Computed values

At the r2SCAN+SOC level, PdInSn4 (space group P4/mmm, tetragonal) shows an average volume per atom of 26.3 A^3/atom. According to r²SCAN, MnPd5As (space group P4/mmm, tetragonal) (-3% biaxial strain in the (001) plane, other dimensions held) (remark: not the ground state) has an electronic DOS in a window of about ±0.4 eV centered on the Fermi energy of 0.339 states/eV per atom and a largest atomic spin magnetic moment of 4.157 Bohr magnetons. At the PBEsol level, beta-magnesium silicide (+1.6% uniaxial strain along [111]) (remark: without LO-TO splitting) shows a highest-frequency Γ mode without LO–TO splitting of 283 cm-1. In experiments on unstrained Mg2Si (Fm-3m), the highest zone-centre phonon is 267 cm⁻¹ (at 300 K). According to PBEsol, ordered RaSrSi0.5Ge0.5 (space group P-4m2, tetragonal) has a bulk elastic modulus of 23 GPa.